First-principles data

crystal & space group & case & experiment & theory & remark & result \\
\hline
Pb4GeS5 & I4 & - & - & HSE06 & - & theoretical min. direct gap 1.065 eV; median optical excitation energy 3.491 eV \\
AgInSe2 (AISe) & P42/m & uniaxial strain ε = +0.5% along [100] & unstrained AgInSe2 (I-42d): band gap 1.2 eV & HSE06 & - & theoretical min. direct gap 3.559 eV; reciprocal of the direction-averaged inverse hole effective mass 1.061 m_e; E_strained − E_unstrained 0.008 meV per atom; σ (uniaxial, tension positive) 0.028 GPa \\
C14H14Cl2HgN2O & P-1 & under 3 GPa pressure & - & rVV10 & - & theoretical min. direct gap 2.048 eV \\
Cd3HgZn4Se8 & R3m & under 1.5 GPa pressure & - & HSE06 & - & theoretical min. direct gap 1.174 eV \\
Mg2PbZn2Te5 & I-4m2 & in the Mg2CdZn2Te5 lattice & - & HSE06 & - & theoretical min. direct gap 2.164 eV \\
C10H8N6 & P21 & under 1.5 GPa pressure & - & HLE16 & - & theoretical min. direct gap 3.894 eV \\
SrTa2Sb2O11 & Cm & - & - & r2SCAN & - & theoretical min. direct gap 2.636 eV \\
Hg3Zn3Se4Te2 & P3m1 & (0001) plane strained biaxially by +1% & - & B3LYP & doubtful: the k-mesh, or the interpolation on it, may be too coarse & theoretical min. direct gap 0.352 eV \\
Na4K2I5Cl & C2/m & +3.6% shear strain between [010] and [001] & - & HSE06 & doubtful: the differences between the cells may be largely numerical noise or rounding & theoretical min. direct gap 4.509 eV \\
hexagonal lanthanum sesquioxide & - & +1.5% shear deformation between [1-100] and [0001] & La2O3 (C-form, Ia-3): optical gap 5.6 eV (film, onset of strong absorption, UV absorption edge) & DD-r2SCANH & - & theoretical min. direct gap 6.175 eV \\
MgHgZn3Se5 & Imm2 & - & - & HSE06 & - & theoretical min. direct gap 1.752 eV \\
CaSiF6 (calcium fluosilicate) & R-3 & - & - & PBEsol & - & theoretical min. direct gap 7.685 eV \\
rock-salt baria & - & - & smallest direct gap 3.98 eV (NaCl type, single crystal, 2 K, direct gap at X point) & sX-LDA & - & theoretical min. direct gap 2.816 eV; reciprocal of the direction-averaged inverse hole effective mass 0.900 m_e \\
WS2 (tungsten(IV) sulfide) & P-6m2 & (0001) plane strained biaxially by -0.75% & unstrained WS2 (P63/mmc): smallest direct gap 1.97 eV (spectroscopic ellipsometry) & LC-ωPBE & - & theoretical min. direct gap 6.509 eV \\
Sc4GaN5 & I-4m2 & in the In4GaN5 lattice & - & HSE12 & - & theoretical min. direct gap 3.785 eV \\
Bi2TeO6 & Cmce & (100) plane strained biaxially by -3%, remaining dimensions unchanged & - & HSE06 & - & theoretical min. direct gap 3.124 eV \\
Al2Si4Se11 & P-1 & - & - & HSE06+D3 & - & theoretical min. direct gap 2.563 eV; reciprocal of the direction-averaged inverse hole effective mass 1.861 m_e \\
BaCdO2 & P3121 & - & - & HSE06 & - & theoretical min. direct gap 3.024 eV \\
Pb2Be2S3Se & R3m & - & - & HSE06 & - & theoretical min. direct gap 2.747 eV \\
Pb3SnTi2O9 & Pm & - & - & HSE06 & - & theoretical min. direct gap 3.482 eV \\
ZnSe & P63mc & on the lattice of ZnS & unstrained ZnSe (F-43m): band gap 2.8 eV (0 K) & PBEsol+D3 & - & theoretical min. direct gap 2.070 eV \\
B-ditantalum pentoxide & - & (100) plane strained biaxially by -1% & unstrained Ta2O5 (Amm2): band gap 4.0 eV (powder, diffuse reflectance) & HSE06 & - & theoretical min. direct gap 4.873 eV; E_strained − E_unstrained 2.558 meV per atom; average in-plane stress (tensile positive) -3.083 GPa \\
Ga5Al3P6As2 & Cm & - & - & HSE06 & - & theoretical min. direct gap 2.446 eV \\
C4H10N4S2 & P21/c & - & - & DSH & - & theoretical min. direct gap 6.476 eV \\
Xe (xenon) & Fm-3m & under 8 GPa pressure & Xe (solid, Fm-3m) at ambient pressure: band gap 9.28 eV (exciton absorption spectrum) & GAM & - & theoretical min. direct gap 6.792 eV \\
ScGe2SbTe5 & P3m1 & -1% biaxial strain in the (0001) plane & - & evGW0@PBEsol & - & theoretical min. direct gap 0.635 eV \\
CdHg3MgTe5 & R3m & under 3 GPa pressure & - & HSE06 & - & theoretical min. direct gap 0.721 eV \\
C6HI2N3O6 & C2 & at 1.5 GPa & - & evGW0@PBEsol & - & theoretical min. direct gap 4.237 eV \\
tetragonal calcium titanium trioxide perovskite & - & uniaxial strain ε = +2.4% along [100] & unstrained CaTiO3 (orthorhombic perovskite, Pnma): smallest direct gap 3.5 eV (Gamma-Gamma, approximate) & HSE06 & - & theoretical min. direct gap 3.767 eV; E_strained − E_unstrained 4.782 meV per atom; σ (uniaxial, tension positive) 6.044 GPa \\
Ga3PAs2 & I-4m2 & in the In3PAs2 lattice & - & PBE0 & - & theoretical min. direct gap 0.310 eV \\
LuSiO & R-3m & +1.12% shear deformation between [11-20] and [1-100] & - & B3LYP & - & theoretical min. direct gap 2.133 eV; E_strained − E_unstrained 0.459 meV per atom; shear stress component 0.781 GPa \\
RbAlAsH & P63mc & on the lattice of RbAlPH & - & revTPSS & - & theoretical min. direct gap 2.578 eV \\